## La1 Si1 Zn1 in I-4m2, #119
GGA-PBEsol results
near-Fermi-level density of states (DOS, window half-width ≈ 0.2 eV): 0.584 states/eV per atom
Hill-averaged shear modulus GH: 59.03 GPa
Young's modulus (Voigt–Reuss–Hill average): 143.1 GPa
second-order elastic constant C11: 144.1 GPa
second-order elastic constant C12: 53.29 GPa
second-order elastic constant C13: 42.50 GPa

## Hg1 Ta5 in P4/mmm, #123
HSE results
remark: without LO-TO splitting
ω_max(Γ): 165 cm⁻¹

## ordered TiMo0.5W0.5STe3 in Cm, #8
r2SCAN+rVV10 results
ω_max(Γ) of the simulation cell: 360.8 cm⁻¹
ΔH_mix relative to TiMoSTe3 (P3m1) and TiWSTe3 (P3m1): -0.676 meV per atom

## SrLaCuGa in F-43m, on the lattice of CaLaCuGa
HSE results
calculated band gap Eg: 0.00 eV

## TlF in P4/nmm, at 0.5 GPa
LDA results
atomic volume: 18.6 Å³ per atom
experiment: TlF (P4/nmm) at ambient pressure: volume = 21.91 Å³/atom (diffraction)

## Ge1 Hf1 Pt1 in P6_3mc, #186
GGA-PBEsol results
B0: 158 GPa

## ordered Mg0.6Zn0.4Se in C2/m, #12
GGA-PBEsol results
aggregate shear-wave velocity VS: 2.909 km s⁻¹
θD from elastic constants: 357.1 K

## In8As5Sb3 in R3m
r²SCAN results
atomic volume: 31.0 Å³ per atom

## w-BN in P63mc
GGA-PBEsol results
κl,avg (300 K): 714.1 W/m·K
in-plane (⊥ c) lattice thermal conductivity at room temperature: 728.4 W/m·K
c-axis lattice thermal conductivity at room temperature: 685.5 W/m·K
κl,avg (300 K, no isotope scattering): 1331 W/m·K
experiment: BN (P63/mmc): thermal conductivity = 4.8 W/(m K) (along c, 295 K, time-domain thermoreflectance); BN (cubic, F-43m): thermal conductivity = 600 W/(m K) (300 K); BN (hexagonal, P63/mmc): thermal conductivity = 400 W/(m K) (in the basal plane, 298 K, bulk, approximate)

## Au1 Ba1 Mg2 Pt1 in I4mm, #107
MACE-MPA-0 (machine-learned potential) results
atomic volume: 24.6 Å³ per atom

## Hf1 Mo2 N1 in Cmmm, #65
MS2 results
near-Fermi-level density of states (DOS, window half-width ≈ 0.2 eV): 0.768 states/eV per atom
average vF: 3.543 10⁵ m/s

## CsKLiInCl6 in P3m1
TM results
conduction-band effective mass: 0.63 m_0

## SrCa2NP in P4/mmm
HSE results
calculated min. direct gap: 1.175 eV

## AgPbBr3 in Pm, +1.2% biaxial strain in the (001) plane
GGA-PBEsol results
remark: without LO-TO splitting
ω_max(Γ): 158 cm⁻¹

## Mg1 Se5 Sr4 in R-3m, #166
GGA-PBEsol results
atomic volume: 27.7 Å³ per atom

## Al1 In1 N7 Sc5 in R3m, #160
GGA-PBEsol results
softest optical mode frequency at q = 0 (negative if unstable): 82.87 cm⁻¹